Experiment gives CuAlBr4 (P-42c) a volume of 29.04 Å³/atom (293 K, diffraction). r2SCAN+rVV10 predicts that copper(I) tetrabromoaluminate (CuAlBr4) in Pna21 has a volume of 27.9 Å³ per atom.
r²SCAN predicts that the He interstitial in Rb2HfO3 in Cmcm (remark: in a cell of 12 atoms) has a binding energy of an extra helium atom to the host lattice of -0.52 eV and an excess volume of the cell with one added He atom over the pristine cell of 10.9 Å^3.